With HSE03, we obtain for Cu<sub>2</sub>CdSnO<sub>4</sub> (C2/m) (-2% equibiaxial strain in (001)) a theoretical E<sub>g</sub> (direct) of 1.780 eV. Calculations on Li2TaNbO6 (R3) with RPBE yield a hole effective mass m<sub>h</sub>* harmonically averaged over directions of 1.857 m₀. Calculations on Ni<sub>4</sub>SiGe<sub>3</sub> (Cm) (-2.4% axial strain in the [100] direction) with DFT (PBEsol) yield a unit-cell edge length a of 11.28 angstrom, a cell parameter along the b axis of 3.746 angstrom, a unit-cell parameter c of 4.899 angstrom, a theoretical density of 7.856 g/cm^3, a mean nearest-neighbour (NN) spacing of 2.373 angstrom and a shortest center-to-vertex distance in the Si coordination polyhedron of 2.327 angstrom. Calculations on orthorhombic ZnSb (Pbca) (at 2 GPa) with DFT (PBEsol) yield a longest Sb–X distance (X = first-shell neighbor) of 2.827 angstrom and a volumetric change of -3.190 %. With DFT-LDA, we obtain for LaFeO3 (Pm-3m) (on the lattice of LaAlO3) a density of states within about 0.2 eV of the Fermi energy of 0.434 states/eV per atom, a near-E<sub>F</sub> spin polarization of -62.65 % and a maximum spin magnetic moment on a single atom of 2.464 μ_B. When unstrained LaFeO3 (Pnma) is measured, the ordered moment is 4.65 μB (for Fe, 43 K, neutron powder diffraction). Calculations on MoTaN<sub>2</sub> (P4/mmm) with PET-OMAD-S (machine-learned potential) yield an enthalpy of formation of -0.70 eV/atom. With DFT (PBE), we obtain for KAgCl<sub>2</sub> (P-3m1) an electron effective mass m* of 0.39 m₀. With r2SCAN meta-GGA, we obtain for MoRu (P-3m1) a unit-cell edge length a of 2.734 angstrom, a unit-cell parameter c of 18.23 angstrom, a theoretical density of 11.09 g/cm^3 and a mean nearest-neighbour (NN) spacing of 2.681 angstrom. Calculations on Ga3AlP2As2 (Pm) (+0.8% biaxial strain in the (001) plane) with GFN1-xTB (tight binding) yield an E<sub>strained</sub> − E<sub>unstrained</sub> of 1.119 meV per atom and a ⟨σ<sub>∥</sub>⟩ (tension positive) of 0.993 GPa. With DFT (PBE), we obtain for SrLuAl<sub>4</sub>Ge<sub>4</sub> (P2/m) (+1.6% equibiaxial strain in (001)) a unit-cell edge length a of 7.032 angstrom, a cell parameter along the b axis of 4.332 angstrom, a unit-cell parameter c of 7.365 angstrom, a theoretical density of 4.893 g/cm^3, a mean nearest-neighbour (NN) spacing of 2.663 angstrom and a shortest center-to-vertex distance in the Al coordination polyhedron of 2.544 angstrom. With WC, we obtain for PbFCl-type SrFBr (+5.4% shear deformation between [001] and [110]) a theoretical bandgap of 4.95 eV. With DFT (PBEsol), we obtain for InAlPAs (R3m) (-2% equibiaxial strain in (10-10)) a volume per atom of 23.5 Å³ per atom. With DFT (PBEsol), we obtain for InAlCO (P3m1) (+2.4% (0001) biaxial strain, out-of-plane dimension fixed) a theoretical bandgap of 0.00 eV. With PET-OMat-S (machine-learned potential), we obtain for lithiophilite (LiMnPO<sub>4</sub>) (-3% axial strain in the [001] direction) (remark: not the ground state) a volume per atom of 11.0 Å³ per atom. As measured, unstrained LiMnPO4 (Pnma) has a volume of 10.81 Å³/atom (diffraction). Calculations on VSiC2 (P63mc) with r2SCAN meta-GGA (remark: doubtful: it includes the strain energy of another functional's geometry) yield an enthalpy of formation of -0.04 eV/atom. With r2SCAN meta-GGA, we obtain for TaSSe (P2<sub>1</sub>/m) (remark: doubtful: it includes the strain energy of another functional's geometry) an energy relative to the R3m ordering of -4.559 meV per atom.